Sr2LaTaN4 [Pmn2_1], holes; HSE06 + spin-orbit coupling; (S²σ/τ)_max at T = 300 K: 8.0 ×10¹⁰ W/(m K² s); (S²σ/τ)_max at T = 600 K: 17 ×10¹⁰ W/(m K² s); (S²σ/τ)_max at T = 900 K: 25 ×10¹⁰ W/(m K² s)
K5Na(S2O6)2Cl2 [P4/mnc]; DFT-r2SCAN; average volume per atom: 17.4 Å^3/atom; vs experiment: volume = 17.61 Å³/atom (diffraction)